With r2SCAN, we obtain for HfCoSi (space group Pnma, #62) ((001) in-plane biaxial strain of +2.4%) a lattice constant a of 6.513 Å, a lattice constant b of 3.903 Å, a lattice constant c of 6.873 Å, a density of 10.10 g/cm³, a mean distance to the nearest neighbour of 2.458 Å and a shortest distance from Hf to its first shell of neighbours of 2.696 Å.

With r2SCAN+D3(BJ), we obtain for CdI2-type HfTe2 ((0001) in-plane biaxial strain of -2.4%) a lattice constant a of 3.870 Å, a lattice constant c of 6.838 Å, a density of 8.120 g/cm³, a mean distance to the nearest neighbour of 2.859 Å, a shortest distance from Hf to its first shell of neighbours of 2.859 Å and a longest distance from Hf to its first shell of neighbours of 2.859 Å. Measurements on unstrained HfTe2 (P-3m1) find a = 3.951, c = 6.658 Å.

Calculations on V2Ir3Zn (space group P4/mmm) (at 1.5 GPa) with r2SCAN yield a lattice constant a of 2.806 Å, a lattice constant c of 10.42 Å, a density of 15.06 g/cm³, a mean distance to the nearest neighbour of 2.601 Å, a shortest distance from Ir to its first shell of neighbours of 2.565 Å and a longest distance from Ir to its first shell of neighbours of 2.806 Å.

Calculations on ordered ZnS0.5Se0.5 (space group Cm, #8) with PBEsol yield a lattice constant a of 14.40 Å, a lattice constant b of 3.884 Å, a lattice constant c of 6.721 Å, a density of 4.828 g/cm³, a mean distance to the nearest neighbour of 2.355 Å and a β of the conventional cell of 117.7 °.

With r2SCAN, we obtain for hexagonal ZrO a lattice constant a of 5.286 Å, a lattice constant c of 3.194 Å, a density of 6.910 g/cm³, a mean distance to the nearest neighbour of 2.185 Å, a shortest distance from Zr to its first shell of neighbours of 2.145 Å and a longest distance from Zr to its first shell of neighbours of 2.264 Å.

Calculations on Cd3Mg3S2Se4 (space group P3m1, #156) with HSE06 yield a lattice constant a of 4.223 Å, a lattice constant c of 20.52 Å, a density of 4.140 g/cm³, a mean distance to the nearest neighbour of 2.548 Å, a shortest distance from Mg to its first shell of neighbours of 2.441 Å and a longest distance from Mg to its first shell of neighbours of 2.582 Å.

With r2SCAN, we obtain for AgCNS (space group C2/c) a lattice constant a of 8.665 Å, a lattice constant b of 8.094 Å, a lattice constant c of 8.150 Å, a density of 3.866 g/cm³, a mean distance to the nearest neighbour of 1.525 Å and a β of the conventional cell of 94.02 °. As measured, AgCNS (C2/c) has a = 8.792, b = 7.998, c = 8.207 Å (293 K, X-ray diffraction, on the paper's own axes) and a density of 3.746 g/cm³.

With PBEsol, we obtain for Sc6FeAg2 (space group Amm2, #38) ((010) in-plane biaxial strain of -0.8%) a lattice constant a of 3.466 Å, a lattice constant b of 14.01 Å, a lattice constant c of 7.410 Å, a density of 4.998 g/cm³, a mean distance to the nearest neighbour of 2.688 Å and a shortest distance from Fe to its first shell of neighbours of 2.528 Å.

Calculations on Mo2Ru3 (space group P3m1) with r2SCAN yield a lattice constant a of 2.745 Å, a lattice constant c of 22.09 Å, a density of 11.41 g/cm³, a mean distance to the nearest neighbour of 2.682 Å, a shortest distance from Mo to its first shell of neighbours of 2.675 Å and a longest distance from Mo to its first shell of neighbours of 2.941 Å.

Calculations on Fe3Co4Ni5 (space group Pmm2, #25) with PBEsol yield a lattice constant a of 3.485 Å, a lattice constant b of 3.485 Å, a lattice constant c of 10.44 Å, a density of 9.130 g/cm³, a mean distance to the nearest neighbour of 2.451 Å and a shortest distance from Fe to its first shell of neighbours of 2.443 Å.

With r2SCAN, we obtain for CuAl8 (space group I4/mmm) (+2% biaxial strain in the (001) plane) a lattice constant a of 8.548 Å, a lattice constant c of 3.885 Å, a density of 3.269 g/cm³, a mean distance to the nearest neighbour of 2.769 Å, a shortest distance from Cu to its first shell of neighbours of 2.758 Å and a longest distance from Cu to its first shell of neighbours of 2.819 Å.

Calculations on KAlO2 (space group Pbca, #61) ((001) in-plane biaxial strain of +0.8%) with r2SCAN yield a lattice constant a of 5.462 Å, a lattice constant b of 10.97 Å, a lattice constant c of 15.36 Å, a density of 2.831 g/cm³, a mean distance to the nearest neighbour of 2.006 Å and a shortest distance from O to its first shell of neighbours of 1.756 Å. In experiments on KAlO2 (Pbca), a = 5.439, b = 10.924, c = 15.456 Å (300 K, diffraction, on the paper's own axes).

With r2SCAN, we obtain for Ba2Pd6GaAs (space group R-3m, #166) (-1.5% [0001] uniaxial strain) a lattice constant a of 6.701 Å, a lattice constant c of 16.83 Å, a density of 8.053 g/cm³, a mean distance to the nearest neighbour of 2.617 Å, a shortest distance from Ga to its first shell of neighbours of 2.495 Å and a longest distance from Ga to its first shell of neighbours of 2.495 Å.

With r2SCAN, we obtain for MgVO3 (space group Cmcm) a lattice constant a of 5.247 Å, a lattice constant b of 10.11 Å, a lattice constant c of 5.225 Å, a density of 2.953 g/cm³ and a mean distance to the nearest neighbour of 1.827 Å.

With r2SCAN+rVV10, we obtain for WVSTe3 (space group P3m1, #156) (non-spin-polarized) a lattice constant a of 3.463 Å, a lattice constant c of 27.20 Å, a density of 7.640 g/cm³ and a mean distance to the nearest neighbour of 2.600 Å.

With HSE06, we obtain for Mg2SnZnO4 (space group P2/m) (at 8 GPa) a lattice constant a of 5.370 Å, a lattice constant b of 3.030 Å, a lattice constant c of 5.669 Å, a density of 5.714 g/cm³, a mean distance to the nearest neighbour of 2.111 Å and a shortest distance from Zn to its first shell of neighbours of 2.134 Å.